DFT results

r2SCAN+U gives trigonal MnSnTeO6 [P-31c, No. 163] a maximum phonon wavenumber of 698 cm-1, a highest Γ-point LO phonon wavenumber of 698 cm-1, a phonon band centre of 382 cm-1, a Debye temperature θ_D from the average phonon frequency of 732 K, a maximum phonon gap width Δω_max of 55 cm-1 and a zero-point energy correction of 71.0 meV per atom. DFT (r2SCAN) gives rhombohedral Ag2Cr3SbS8 [R-3m, No. 166] (remark: may be too low, without LO-TO splitting) a maximum phonon wavenumber of 380 cm-1. r2SCAN+U predicts that helvite (Be3Mn4Si3O12S) has a maximum phonon wavenumber of 1023 cm-1, a phonon band centre of 480 cm-1, a Debye temperature θ_D from the average phonon frequency of 920 K, a maximum phonon gap width Δω_max of 84 cm-1, a zero-point energy correction of 89.2 meV per atom and a constant-volume specific heat capacity at 298 K of 0.673 J g⁻¹ K⁻¹. DFT (r2SCAN) gives rhombohedral Bi2ScInO6 [R3, No. 146] a maximum phonon wavenumber of 645 cm-1, a phonon band centre of 290 cm-1, a Debye temperature θ_D from the average phonon frequency of 556 K, a maximum phonon gap width Δω_max of 53 cm-1, a zero-point energy correction of 53.9 meV per atom and a constant-volume specific heat capacity at 298 K of 0.306 J g⁻¹ K⁻¹. r2SCAN+rVV10 predicts that monoclinic SnTeSe4 [P2/m, No. 10] (remark: may be too low, without LO-TO splitting) has a maximum phonon wavenumber of 249 cm-1. DFT (r2SCAN) predicts that rhombohedral NiCr3S6 [R-3, No. 148] has a maximum phonon wavenumber of 360 cm-1, a phonon band centre of 230 cm-1, a Debye temperature θ_D from the average phonon frequency of 442 K, a maximum phonon gap width Δω_max of 22 cm-1, a zero-point energy correction of 42.8 meV per atom and a constant-volume specific heat capacity at 298 K of 0.548 J g⁻¹ K⁻¹. DFT (r2SCAN) gives cubic AuGaCr4S8 [F-43m, No. 216] a maximum phonon wavenumber of 409 cm-1, a phonon band centre of 243 cm-1, a Debye temperature θ_D from the average phonon frequency of 466 K, a maximum phonon gap width Δω_max of 0 cm-1, a zero-point energy correction of 45.2 meV per atom and a constant-volume specific heat capacity at 298 K of 0.420 J g⁻¹ K⁻¹. DFT (r2SCAN) predicts that orthorhombic Ca2Ru2O7 [Ima2, No. 46] has a maximum phonon wavenumber of 833 cm-1, a highest Γ-point LO phonon wavenumber of 821 cm-1, a phonon band centre of 347 cm-1, a Debye temperature θ_D from the average phonon frequency of 665 K, a maximum phonon gap width Δω_max of 28 cm-1 and a zero-point energy correction of 64.5 meV per atom. DFT (r2SCAN) predicts that MgZnS2 [P3m1] has a maximum phonon wavenumber of 416 cm-1, a highest Γ-point LO phonon wavenumber of 416 cm-1, a phonon band centre of 230 cm-1, a Debye temperature θ_D from the average phonon frequency of 442 K, a maximum phonon gap width Δω_max of 6 cm-1 and a zero-point energy correction of 42.8 meV per atom. DFT (r2SCAN) gives monoclinic magnesium germanium nitride (MgGeN2) [Cm, No. 8] a maximum phonon wavenumber of 871 cm-1, a highest Γ-point LO phonon wavenumber of 871 cm-1, a phonon band centre of 443 cm-1, a Debye temperature θ_D from the average phonon frequency of 849 K, a maximum phonon gap width Δω_max of 33 cm-1 and a zero-point energy correction of 82.3 meV per atom. DFT (r2SCAN) gives rhombohedral ScFe6Ge4 [R-3m, No. 166] a maximum phonon wavenumber of 334 cm-1, a phonon band centre of 191 cm-1, a Debye temperature θ_D from the average phonon frequency of 367 K, a maximum phonon gap width Δω_max of 13 cm-1, a zero-point energy correction of 35.6 meV per atom and a constant-volume specific heat capacity at 298 K of 0.379 J g⁻¹ K⁻¹. DFT (r2SCAN) predicts that orthorhombic CaZnZr2N4 [Cmcm, No. 63] has a maximum phonon wavenumber of 788 cm-1, a highest Γ-point LO phonon wavenumber of 788 cm-1, a phonon band centre of 333 cm-1, a Debye temperature θ_D from the average phonon frequency of 638 K, a maximum phonon gap width Δω_max of 10 cm-1 and a zero-point energy correction of 61.9 meV per atom. DFT (r2SCAN) gives tetragonal YRu2Ge2 [I4/mmm, No. 139] a maximum phonon wavenumber of 296 cm-1, a phonon band centre of 179 cm-1, a Debye temperature θ_D from the average phonon frequency of 344 K, a maximum phonon gap width Δω_max of 0 cm-1, a zero-point energy correction of 33.4 meV per atom and a constant-volume specific heat capacity at 298 K of 0.266 J g⁻¹ K⁻¹. DFT (r2SCAN) predicts that hexagonal SrIn3 [P6_3/mmc, No. 194] has a maximum phonon wavenumber of 142 cm-1, a phonon band centre of 82 cm-1, a Debye temperature θ_D from the average phonon frequency of 158 K, a maximum phonon gap width Δω_max of 0 cm-1, a zero-point energy correction of 15.3 meV per atom and a constant-volume specific heat capacity at 298 K of 0.228 J g⁻¹ K⁻¹. DFT (r2SCAN) predicts that trigonal LaMgCuP2 [P3m1, No. 156] has a maximum phonon wavenumber of 405 cm-1, a highest Γ-point LO phonon wavenumber of 403 cm-1, a phonon band centre of 195 cm-1, a Debye temperature θ_D from the average phonon frequency of 375 K, a maximum phonon gap width Δω_max of 8 cm-1 and a zero-point energy correction of 36.3 meV per atom. DFT (r2SCAN) predicts that tetragonal GdScSi [I4/mmm, No. 139] has a maximum phonon wavenumber of 303 cm-1, a phonon band centre of 172 cm-1, a Debye temperature θ_D from the average phonon frequency of 329 K, a maximum phonon gap width Δω_max of 0 cm-1, a zero-point energy correction of 31.9 meV per atom and a constant-volume specific heat capacity at 298 K of 0.304 J g⁻¹ K⁻¹. DFT (r2SCAN) predicts that half-Heusler LiCdAs has a maximum phonon wavenumber of 309 cm-1, a highest Γ-point LO phonon wavenumber of 294 cm-1, a phonon band centre of 170 cm-1, a Debye temperature θ_D from the average phonon frequency of 327 K, a maximum phonon gap width Δω_max of 76 cm-1 and a zero-point energy correction of 31.7 meV per atom. DFT (r2SCAN) predicts that tetragonal CaBi2O6 [P4_2/mnm, No. 136] (remark: may be too low, without LO-TO splitting) has a maximum phonon wavenumber of 665 cm-1. r2SCAN+rVV10 predicts that hexagonal palladium dioxide (PdO2) [P6_3mc, No. 186] has a maximum phonon wavenumber of 639 cm-1, a highest Γ-point LO phonon wavenumber of 639 cm-1, a phonon band centre of 424 cm-1, a Debye temperature θ_D from the average phonon frequency of 814 K, a maximum phonon gap width Δω_max of 73 cm-1 and a zero-point energy correction of 78.9 meV per atom. r2SCAN+U predicts that NiPdV2O8 [P-3m1] has a maximum phonon wavenumber of 1067 cm-1, a highest Γ-point LO phonon wavenumber of 1060 cm-1, a phonon band centre of 403 cm-1, a Debye temperature θ_D from the average phonon frequency of 774 K, a maximum phonon gap width Δω_max of 177 cm-1 and a zero-point energy correction of 75.0 meV per atom. DFT (r2SCAN) gives β-tantalum [P-42_1m, No. 113] a maximum phonon wavenumber of 234 cm-1, a phonon band centre of 129 cm-1, a Debye temperature θ_D from the average phonon frequency of 247 K, a maximum phonon gap width Δω_max of 0 cm-1, a zero-point energy correction of 23.9 meV per atom and a constant-volume specific heat capacity at 298 K of 0.133 J g⁻¹ K⁻¹. In the lab, Ta (bcc, Im-3m) shows a Debye temperature of 247 K (0 K). DFT (r2SCAN) gives monoclinic Ti11Se4 [C2/m, No. 12] a maximum phonon wavenumber of 327 cm-1, a phonon band centre of 204 cm-1, a Debye temperature θ_D from the average phonon frequency of 392 K, a maximum phonon gap width Δω_max of 8 cm-1, a zero-point energy correction of 38.0 meV per atom and a constant-volume specific heat capacity at 298 K of 0.407 J g⁻¹ K⁻¹. DFT (r2SCAN) predicts that orthorhombic Cu2CdSnSe2S2 [Fmm2, No. 42] (remark: may be too low, without LO-TO splitting) has a maximum phonon wavenumber of 325 cm-1. r2SCAN+rVV10 gives tetragonal indium bismuthide (InBi) [P4/nmm, No. 129] a maximum phonon wavenumber of 135 cm-1, a phonon band centre of 74 cm-1, a Debye temperature θ_D from the average phonon frequency of 142 K, a maximum phonon gap width Δω_max of 0 cm-1, a zero-point energy correction of 13.8 meV per atom and a constant-volume specific heat capacity at 298 K of 0.152 J g⁻¹ K⁻¹. As measured, InBi (P4/nmm) has a Debye temperature of 139.8 K (calorimetric, low-temperature specific heat).